Simulation summary

Al2TeSe, sheet by r2SCAN+D3(BJ) => calculated minimum direct band gap 2.535 eV
sodium bismuth disulfide (No. 166) by HSE => calculated minimum direct band gap 2.266 eV; vs measured: NaBiS2 (alloy, Fm-3m): band gap = 1.4 eV (nanostructure, optical absorption)
aluminium orthophosphate (No. 82) by GLLB-SC => calculated minimum direct band gap 10.38 eV
GeSb2Se4, two-dimensional structure by PBE0@PBE => calculated minimum direct band gap 1.223 eV